Computed values

Formula & Symmetry & Case & Method & Remark & Result & experiment \\
\hline
EuHfS3 & Pnma & - & GGA-PBEsol & - & density of states within about 0.4 eV of the Fermi level 1.732 states/eV per atom; spin polarisation near the Fermi level 92.93 %; largest spin moment on one atom 6.693 μB & - \\
rhombohedral yttrium oxychloride & - & N$_{\mathrm{O}}$, on 1 of 8 sublattice sites & HSE06+D3 & - & calculated widest gap near the Fermi level 2.764 eV; calculated gap between filled and empty levels 2.432 eV; net spin moment of the cell 1 μB; largest spin moment on one atom 0.543 μB & - \\
Ti$_6$C$_2$N & P4$_2$/mnm & - & LDA & - & density of states within about 0.4 eV of the Fermi level 0.648 states/eV per atom & - \\
RhSn4 & Ccce & (110) surface, 8.3 Å film & GGA-PBEsol & - & calculated band gap 0.00 eV & - \\
magnesium zinc sulfide MgZn$_3$S$_4$ & P$\bar{4}$3m & - & HSE & - & calculated widest gap near the Fermi level 3.509 eV; calculated gap between filled and empty levels 3.509 eV & Zn0.75Mg0.25S (alloy, P63mc): band gap = 3.95 eV (film, 300 K, optical transmission) \\
strontium palladium silicide SrPdSi & P2$_1$3 & (0 0 1) slab, 9.7 Å thick & SCAN+rVV10 & - & work function 3.33 eV & - \\
CsHO & Pnma & (100) surface, 6.6 Å film & r²SCAN & - & ionization energy 3.73 eV & - \\
rock-salt indium monotelluride & - & Ru$_{\mathrm{In}}$, on 1 of 16 sublattice sites & optB86b-vdW & doubtful: it includes the strain energy of another functional's geometry & substitution energy 0.80 eV & - \\
V$_3$PO$_7$ (11$\bar{2}$0) surface & R3m & 4.0 Å thick & r²SCAN+D3(BJ)-ATM & - & net moment 0.55 μB/atom & - \\
titanium phosphide Ti$_5$P$_3$ & P6$_3$/mcm & vanadium incorporated on the Ti sublattice (5-fold site), on 1 of 20 sublattice sites & r²SCAN & - & substitution energy 0.81 eV & - \\
ruthenium copper oxide RuCuO$_4$ & Pnc2 & Ti$_{\mathrm{Ru}}$, on 1 of 4 sublattice sites & r²SCAN+rVV10 & doubtful: the cells may be in different spin or electronic states, so their differences needn't come from the stated change & density of states within about 0.4 eV of the Fermi level 0.328 states/eV per atom; spin polarisation near the Fermi level 13.24 %; net spin moment of the cell 2.026 μB & - \\
MgPd4In3 & I4/mmm & - & r²SCAN & - & lattice constant a 4.586 Å; lattice constant c 12.96 Å & - \\
GaAl5PAs5 & R3 & neutral As vacancy (site 3 of 3), 24-atom cell & r²SCAN & - & net spin moment of the cell 1.001 μB; largest spin moment on one atom 0.150 μB & - \\
Ca-Mg-Ag compound Ca$_4$MgAg & P4/mmm & - & GGA-PBEsol & - & density of states within about 0.4 eV of the Fermi level 0.893 states/eV per atom; shear modulus (Hill average) 13.30 GPa; Young's modulus (Hill average) 34.02 GPa; elastic constant C11 42.90 GPa; elastic constant C12 15.66 GPa; elastic constant C13 19.79 GPa & - \\
Ca-Y-Rh compound CaY$_4$Rh$_5$ & P4/mmm & - & GGA-PBEsol & - & energy of formation -0.71 eV/atom & - \\
Mg-Rh-In compound Mg$_2$RhIn & Cmcm & - & r²SCAN & - & density 6.266 g/cm³; mean distance to the nearest neighbour 2.821 Å; lattice constant a 5.855 Å; lattice constant b 10.26 Å; lattice constant c 4.702 Å; mean distance from Rh to its 12 nearest neighbours 2.905 Å & - \\
La3Pd4Ga4 & Immm & - & PET-MAD-S 1.6 (machine-learned potential) & doubtful: it relaxed to a cell whose proportions differ from the given one's by over 8% & shear modulus (Hill average) 14.58 GPa; Young's modulus (Hill average) 41.16 GPa; Poisson's ratio (Hill average) 0.412; longitudinal speed of sound in a polycrystal 3.521 km/s; transverse speed of sound in a polycrystal 1.364 km/s; elastic Debye temperature 165.3 K & - \\
lanthanum nickel aluminum germanide La$_2$NiAl$_4$Ge$_2$ & I4/mmm & (1 0 0) slab, 6.3 Å thick & HISS+SOC & doubtful: it includes the strain energy of another functional's geometry & surface energy 1.14 J/m2 & - \\
CsRbSr2Sb2 & P4mm & - & r²SCAN+D4 & - & mean electron mass 0.25 m_e & - \\
AgNCO & P2$_1$/m & P$_{\mathrm{O}}$, on 1 of 8 sublattice sites & N12 & doubtful: it includes the strain energy of another functional's geometry & substitution energy 1.46 eV & - \\
W-Co-Al compound WCo$_3$Al$_2$ & P4/mmm & (1 0 1) slab, 5.3 Å thick & optB88-vdW & - & work function 4.02 eV & - \\
Ti-Mo compound Ti$_4$Mo$_3$ & C2/m & (1 1 0) slab, 8.0 Å thick & HSEsol & - & calculated band gap 0.00 eV & - \\
strontium ruthenium cobalt oxide Sr$_2$RuCoO$_6$ & C2/m & V$_{\mathrm{Ru}}^{×}$, 40 atoms per supercell & GGA-PBEsol & - & density of states within about 0.4 eV of the Fermi level 0.628 states/eV per atom; spin polarisation near the Fermi level -3.99 %; net spin moment of the cell 12.21 μB & - \\
MoWS$_2$Te$_2$ & P2/m & - & rVV10 & - & lowest optical phonon at the zone centre (negative if imaginary) 21.90 cm⁻¹ & - \\
cesium tin zinc telluride Cs$_2$SnZn$_2$Te$_4$ & P$\bar{1}$ & Sn$_{\mathrm{i}}^{×}$, 27 atoms per supercell & WC & - & calculated widest gap near the Fermi level 0.255 eV; calculated gap between filled and empty levels 0.255 eV & - \\
silver titanium fluoride Ag$_3$TiF$_7$ & R3m & - & r²SCAN & - & lattice constant a 7.201 Å; lattice constant c 9.724 Å & - \\
Ga5AlPSb5 & P1 & neutral P-on-Ga antisite (site 3 of 5), 24-atom cell, from the pure elements & r²SCAN & - & defect formation energy 2.05 eV & - \\
magnesium gallium aluminum nitride Mg$_3$GaAlN$_4$ & Cc & V$_{\mathrm{Mg}}^{×}$ (site 1 of 3), 36-atom cell, μ$_i$ = μ$_i$(pure element) & r²SCAN & doubtful: the cell isn't fully relaxed & defect formation energy 4.13 eV & - \\
Zr-Ti-Au-In compound ZrTi$_3$Au$_4$In$_8$ & I4/mmm & - & SevenNet-0 (machine-learned potential) & - & bulk modulus 89 GPa & - \\
VPt2Pd & P4/mmm & neutral N interstitial, 32-atom cell, from the pure elements & vdW-DF2 & doubtful: it includes the strain energy of another functional's geometry & defect formation energy 2.87 eV & - \\
lanthanum cobalt antimonide LaCoSb$_2$ & P4/nmm & (1 0 0) slab, 6.5 Å thick & r²SCAN & - & mean distance to the nearest neighbour 2.827 Å; distance between the film's outermost nuclei 4.768 Å; shortest distance between two atoms 2.511 Å & - \\
ScZr3Co8 & R3m & - & GGA-PBEsol & - & density of states within about 0.4 eV of the Fermi level 1.242 states/eV per atom & - \\